| compound | symmetry | theory | mean atomic volume [Å³/atom] | measured |
|---|---|---|---|---|
| Ag2O(SO4) | C2/m | r2SCAN | 15 | - |
| Tl3OF | P21/m | r2SCAN+rVV10 | 24 | - |
| Hf3Ti3CoTe2 | P-62m | r2SCAN | 19 | - |
| YbPS4 | I41/acd | r2SCAN | 23 | volume = 22.49 Å³/atom (diffraction) |